MnFePdNi5 in P4/mmm, (100) in-plane biaxial strain of +1.6% by DFT-PBEsol => magnetic moment 1.2 Bohr magnetons per atom
In4CN3 in Pm-3m by PET-MAD-S 1.6 (machine-learned potential) => enthalpy of formation 0.4 eV per atom
Mo3WS8 in Imm2 by r²SCAN+rVV10 (remark: doubtful: it includes the strain energy of another functional's geometry) => enthalpy of formation -1.0 eV per atom
Ti2ZrS3Se3 in P3m1, ε = +4.5% along [1-100], all other strain components zero by DFT (LDA) => ΔE vs. the undeformed cell 14.52 meV/atom, σ_uniaxial (tensile > 0) 5.123 GPa
rutile GeO2 by HSE06@PBE => computed band gap 3.0 eV [expt.: band gap 4.6 eV (rutile)]
Mo4GaSe8 in F-43m by PET-OMat-S (machine-learned potential) => cell volume per atom 21 Å³ per atom [expt.: volume 20.17 Å³/atom (diffraction)]
Ga4In2N3Sb3 in Cm by DFT-r2SCAN (remark: doubtful) => electronic DOS in a window of about ±0.4 eV centered on the Fermi energy 0.236 states/eV per atom
TiAlSb2 in P-4m2 by SevenNet-l3i5 (machine-learned potential) => lowest zone-centre optic mode frequency (negative when imaginary) 47.60 cm⁻¹
α-Ti by DFT-PBEsol => Debye temperature ΘD from the average sound velocity 402.7 K [expt.: Debye temperature 430 K (hcp)]
Ga2PAs in Cm by GFN1-xTB (tight binding) => Debye temperature ΘD from the average sound velocity 318.8 K
PtPdSi2 in Pmn2_1, uniaxial strain ε = +1% along [100] by DFT-r2SCAN => electronic DOS in a window of about ±0.2 eV centered on the Fermi energy 0.228 states/eV per atom
Nb3Cr2N5 in C2/m by MACE-MPA-0 (machine-learned potential) => lowest zone-centre optic mode frequency (negative when imaginary) -61.31 cm⁻¹
Cd2CoWO6 in P21/c by PBE+U => cell length a 5.436 Å, lattice parameter b 5.568 Å, c 9.594 Å, β (conventional cell) 124.3 deg
BiSbSe2Te in R3m by PBE+D3(BJ) => enthalpy of formation -0.3 eV per atom
VWGe4 in Pmc21 by PET-OMat-S (machine-learned potential) => lowest zone-centre optic mode frequency (negative when imaginary) 92.01 cm⁻¹
WSSe, atomically thin sheet by HSE06@PBE (remark: doubtful) => ionization potential (IP) 6.0 eV
ScAlN2 in P3m1, using the GaAlN2 cell parameters by GW (G0W0 from PBE) => computed smallest valence-to-conduction band gap at the same k-point 4.350 eV
BiAlO3 in R3c, under 5 GPa pressure by CHGNet 0.3.0 (machine-learned potential) => second-order elastic constant C44 71.73 GPa, Hill-averaged Poisson ratio 0.320, polycrystalline P-wave velocity 5.493 km s⁻¹, S-wave velocity of the polycrystalline material 2.828 km s⁻¹, Debye temperature ΘD from the average sound velocity 424.7 K
Sn3Ge5Se7Te in Pm by rev-vdW-DF2 => cell volume per atom 26 Å³ per atom
MgHgSeTe in R3m, -1.5% uniaxial strain along [1-100] by DFT-r2SCAN => lowest zone-centre optic mode frequency (negative when imaginary) 31.31 cm⁻¹
Ag3Cu2NiPb2 in Amm2 by DFT (LDA) => electronic DOS in a window of about ±0.2 eV centered on the Fermi energy 0.384 states/eV per atom
Zr4CN2 in I4/mmm, uniaxial strain ε = +2% along [110] by PET-OMat-S (machine-learned potential) => ΔE vs. the undeformed cell 4.271 meV/atom, σ_uniaxial (tensile > 0) 4.648 GPa
Sr2ZrRuO6 in P4/mmm by MACE-MPA-0 (machine-learned potential) (remark: not the ground state) => lowest zone-centre optic mode frequency (negative when imaginary) -79.21 cm⁻¹
Ta4GaTe4Se4 in F-43m by WC => computed band gap 0.0 eV